Computed values

Formula & Symmetry & Case & Theory & Remark & Result & experimental value \\
\hline
Na2LiNiH6 & Fm-3m & at 6 GPa & DFT-r2SCAN & - & calculated bandgap energy 0.00 eV & - \\
Cr$_4$Zn$_2$CO & #164 & - & DFT-r2SCAN & not the ground state; doubtful & volume per atom 10.7 Å³ per atom & - \\
ordered AlP$_{0.75}$As$_{0.25}$ & #160 & - & PET-OMat-S+D3(BJ) (machine-learned potential) & - & bulk elastic modulus 84 GPa & - \\
C$_{12}$H$_4$I$_4$O$_2$S$_4$ & #2 & pressure: 4.5 GPa & r2SCAN+D3(BJ)-ATM & - & volume per atom 14.2 Å³ per atom & C12H4I4O2S4 (P-1) at ambient pressure: volume = 17.76 Å³/atom (300 K, diffraction) \\